Computed values

* tetragonal Li2BiNbO6 (space group #83): SevenNet-l3i5 (machine-learned potential) mean atomic volume 12.6 Å³/atom
* cubic NbN, constrained to the ZrN lattice: PBEsol Poisson's ratio ν_H in the Hill approximation 0.280, aggregate compressional wave velocity V_P 6.542 km s⁻¹, polycrystalline transverse sound velocity 3.614 km s⁻¹, θ_D from elastic constants 526.5 K; vs lab value: unstrained NbN (Fm-3m): Poisson's ratio = 0.26 (sound velocity), Debye temperature = 363 K (calorimetric, heat capacity); unstrained NbN (hexagonal epsilon-NbN, P63/mmc): longitudinal speed of sound = 8.77 km/s (ceramic, 300 K, ultrasonic interferometry), transverse speed of sound = 4.91 km/s (ceramic, 300 K, ultrasonic interferometry)
* fergusonite LaNbO4 (space group #15), under biaxial strain of +3% in the (001) plane: PBEsol a-axis lattice constant 7.461 angstrom, lattice parameter b 11.75 angstrom, lattice parameter c 5.253 angstrom, crystallographic density D_x 5.856 g/cm3, average nearest-neighbour interatomic distance 1.968 angstrom, minimum first-shell coordination distance d_min of O 1.856 angstrom; vs lab value: LaNbO4 (C2/c): a = 7.358, b = 11.538, c = 5.213 Å (single crystal, single-crystal X-ray diffraction, on the paper's own axes); unstrained LaNbO4 (monoclinic, C2/c): density = 5.906 g/cm³ (powder, X-ray density, XRD unit cell)
* monoclinic Mo2CoS4 (space group #12), under biaxial strain of +0.5% in the (001) plane: MACE-MPA-0 (machine-learned potential) energy difference ΔE with respect to the unstrained lattice 0.440 meV atom⁻¹, average of the two in-plane principal stresses (tension taken as positive) 0.883 GPa
* hexagonal CsW3O9 (space group #191), external pressure of 7.5 GPa: PBEsol mean atomic volume 13.5 Å³/atom
* rhombohedral SrMgSe2 (space group #166), under biaxial strain of +0.75% in the (0001) plane: PBEsol+D3 lowest zone-center optical phonon frequency (negative if imaginary) 119.8 1/cm
* hexagonal AlB2 (space group #191), under biaxial strain of +0.75% in the (10-10) plane: PET-OMAD-S (machine-learned potential) (remark: without LO-TO splitting) highest phonon wavenumber at q = 0 (without LO–TO splitting) 937 1/cm; vs lab value: unstrained AlB2 (hexagonal AlB2-type, P6/mmm): highest zone-centre phonon = 980 cm⁻¹ (Raman scattering)
* monoclinic Ge4S2SeTe (space group #6): GW (G0W0@PBE) calculated energy band gap 0.85 eV